Calculations on PbSiAs2 in I-42d with DFT (LDA) yield an atomic volume of 23.5 Å^3/atom.
Calculations on Mo4STe7 in P3m1, trigonal (-3% uniaxial strain along [0001]) with DFT (LDA) yield an atomic volume of 22.2 Å^3/atom.
Calculations on N6Nb5Ta in P-6m2, hexagonal with r²SCAN+SOC yield an atomic volume of 10.6 Å^3/atom.
With DFT-PBEsol, we obtain for AgO2Sr in P4/mmm, tetragonal an atomic volume of 14.5 Å^3/atom.
Calculations on AlGaInN3 in P63mc, hexagonal with DFT-r2SCAN yield an atomic volume of 12.4 Å^3/atom.
With HSE12s, we obtain for Ag2AlInSe6Zn2 in P1, triclinic an atomic volume of 25.3 Å^3/atom.
Experiment gives ZnO (P63mc) a volume of 11.90 Å³/atom (298 K, diffraction). With DFT (LDA), we obtain for zinc oxide in Pm-3n, cubic an atomic volume of 14.1 Å^3/atom.
As measured, MoSi2 (I4/mmm) has a volume of 13.42 Å³/atom (diffraction). Calculations on β-MoSi2 in P6222 with DFT (LDA) yield an atomic volume of 13.0 Å^3/atom.
Experiment gives KAlO2 (Pbca) a volume of 14.35 Å³/atom (diffraction). With MACE-MPA-0 (machine-learned potential), we obtain for potassium aluminate in Pna21, orthorhombic an atomic volume of 15.2 Å^3/atom.
With rSCAN, we obtain for Al6BaCu in P4/mmm, tetragonal an atomic volume of 20.4 Å^3/atom.
With DFT-HSE06, we obtain for AgCuSe4SiZn in I-4, tetragonal an atomic volume of 22.9 Å^3/atom.
In experiments on LaN (Fm-3m), the volume is 18.62 Å³/atom (diffraction). Calculations on wurtzite lanthanum nitride in P63mc, hexagonal with optB88-vdW yield an atomic volume of 21.8 Å^3/atom.
Calculations on La4S3Se3 in Pmc21, orthorhombic with DFT-r2SCAN yield an atomic volume of 26.9 Å^3/atom.
As measured, CaSi2 (P-3m1) at ambient pressure has a volume of 22.25 Å³/atom (diffraction). Calculations on AlB2-type calcium disilicide (at 10 GPa) with BLYP yield an atomic volume of 18.6 Å^3/atom.
In experiments on VO2 (P42/mnm) at ambient pressure, the volume is 9.77 Å³/atom (diffraction). With SevenNet-l3i5 (machine-learned potential), we obtain for rutile VO2 in P42/mnm (at 5 GPa) an atomic volume of 10.1 Å^3/atom.
With DFT-r2SCAN, we obtain for Hf2N2O in I4/mmm (remark: doubtful: two programs disagree under PBEsol) an atomic volume of 17.1 Å^3/atom.